Computed values

We ran r²SCAN on Sr2Ag2IrO6 (#12) and found that its ∂Eg/∂p is 4.1 meV/GPa, its calculated band-gap deformation potential dE_g/d ln V is -0.20 eV, its calculated slope of the minimum direct gap vs. ln(V/V0) is -0.20 eV, its logarithmic volume derivative of the magnetic moment is 0.08 and its bulk modulus (K) is 48.5 GPa.
When NaSbF6 (Fm-3m) is calculated with r²SCAN, the ∂Eg/∂p is 57.2 meV/GPa, the calculated band-gap deformation potential dE_g/d ln V is -1.45 eV, the calculated slope of the minimum direct gap vs. ln(V/V0) is -1.45 eV and the bulk modulus (K) is 25.4 GPa.
We ran r²SCAN on β-Li5AlO4 and found that its ∂Eg/∂p is 72.0 meV/GPa, its calculated band-gap deformation potential dE_g/d ln V is -6.29 eV, its calculated slope of the minimum direct gap vs. ln(V/V0) is -6.18 eV and its bulk modulus (K) is 87.5 GPa.
When CaCr2O4 (#59) is calculated with r2SCAN+U, the ∂Eg/∂p is 9.0 meV/GPa, the calculated band-gap deformation potential dE_g/d ln V is -1.28 eV, the calculated slope of the minimum direct gap vs. ln(V/V0) is -1.39 eV, the logarithmic volume derivative of the magnetic moment is 0.19 and the bulk modulus (K) is 142 GPa. In the lab, CaCr2O4 (Pnma) shows a bulk modulus of 183 GPa (295 K, synchrotron X-ray diffraction to 16.2 GPa).
When Ba3AgSbO6 (#167) is calculated with r²SCAN, the ∂Eg/∂p is 37.0 meV/GPa, the calculated band-gap deformation potential dE_g/d ln V is -3.50 eV, the calculated slope of the minimum direct gap vs. ln(V/V0) is -3.52 eV and the bulk modulus (K) is 94.8 GPa.
When minyulite (KAl2(PO4)2F·4H2O) is calculated with r2SCAN+rVV10, the ∂Eg/∂p is 77.2 meV/GPa, the calculated band-gap deformation potential dE_g/d ln V is -4.63 eV, the calculated slope of the minimum direct gap vs. ln(V/V0) is -5.18 eV and the bulk modulus (K) is 60.0 GPa.
When RbPbI3 (Pnma) is calculated with r2SCAN+rVV10, the ∂Eg/∂p is -53.3 meV/GPa, the calculated band-gap deformation potential dE_g/d ln V is 0.88 eV, the calculated slope of the minimum direct gap vs. ln(V/V0) is 0.48 eV and the bulk modulus (K) is 16.5 GPa.
When CuHgSCl (#51) is calculated with r2SCAN+rVV10, the ∂Eg/∂p is 89.2 meV/GPa, the calculated band-gap deformation potential dE_g/d ln V is -4.04 eV, the calculated slope of the minimum direct gap vs. ln(V/V0) is -4.13 eV and the bulk modulus (K) is 45.3 GPa.
When BaAl2O4 (#182) is calculated with r²SCAN, the ∂Eg/∂p is 31.2 meV/GPa, the calculated band-gap deformation potential dE_g/d ln V is -2.92 eV, the calculated slope of the minimum direct gap vs. ln(V/V0) is -3.68 eV and the bulk modulus (K) is 93.6 GPa.
When AgCuInGaSe4 (#82) is calculated with r2SCAN+rVV10, the ∂Eg/∂p is 44.2 meV/GPa, the calculated band-gap deformation potential dE_g/d ln V is -2.79 eV, the calculated slope of the minimum direct gap vs. ln(V/V0) is -2.79 eV and the bulk modulus (K) is 63.1 GPa.
When double perovskite Ba2HoNbO6 is calculated with r²SCAN (remark: 4f levels left out), the ∂Eg/∂p is 15.8 meV/GPa, the calculated band-gap deformation potential dE_g/d ln V is -2.41 eV, the calculated slope of the minimum direct gap vs. ln(V/V0) is -2.41 eV and the bulk modulus (K) is 153 GPa.
We ran r²SCAN on Sr2Fe2OSe2F2 (#139) and found that its ∂Eg/∂p is -6.1 meV/GPa, its calculated band-gap deformation potential dE_g/d ln V is 0.42 eV, its calculated slope of the minimum direct gap vs. ln(V/V0) is 0.42 eV, its logarithmic volume derivative of the magnetic moment is 0.10 and its bulk modulus (K) is 69.1 GPa.